Calculated properties

monoclinic MoBeO3 (space group P21/c)
functional: r2SCAN meta-GGA
magnetic moment: 0.0 μ_B/atom

rock-salt CrTe
functional: r²SCAN+rVV10
E_form: -0.4 eV atom⁻¹

Mn2CrSbS6 (space group C2/c)
functional: r²SCAN+rVV10
E_form: -0.8 eV atom⁻¹

TiTa3N6 (space group P21/c)
functional: r2SCAN meta-GGA
density ρ: 10.44 g/cm³
energy relative to competing phases: 57 meV/atom
cohesive energy of the solid: 7.08 eV atom⁻¹
density of states at the Fermi energy: 0.15 per eV per atom

Ca2SnSiTe6 (space group C2/m)
functional: r2SCAN meta-GGA
magnetic moment: 0.0 μ_B/atom

NiNbF8 (space group P21)
functional: r²SCAN+U+rVV10
density ρ: 3.98 g/cm³
energy relative to competing phases: 18 meV/atom

hexagonal Nb3Cr2ScN6 (space group P63/mcm)
functional: r2SCAN meta-GGA
shear modulus: 203.5 GPa
E: 496 GPa

CuAg2P (space group P-1)
functional: r²SCAN+rVV10
E_form: 0.0 eV atom⁻¹

orthorhombic AlMn2Sm2Ge2Si (space group Amm2)
functional: r2SCAN meta-GGA
remark: 4f moments left out
magnetic moment: 0.0 μ_B/atom

orthorhombic PtPdCo2Ge2 (space group Amm2)
functional: GGA-PBEsol
maximum magnetic moment on an individual atom: 1.05 Bohr magnetons
μ0M: 0.00 T
magnitude of the spin polarization at the Fermi level: 0.00 %
lowest energy among non-FM spin configurations, referenced to FM: -15 meV per magnetic atom

Al2SiO5 (space group Cc)
functional: an optimally tuned hybrid (PBE-based)
min. direct gap minus Eg (optimally tuned hybrid DFT): 0.00 eV
tuned SR EXX fraction: 36.1 %
spread of the Wannier function used for tuning: 0.78 Å²

orthorhombic LiBO2 (space group Pna21)
functional: PBE0
cell volume per atom: 7 Å³ per atom
observed: LiBO2 (P21/c): volume 9.26 Å³/atom (diffraction)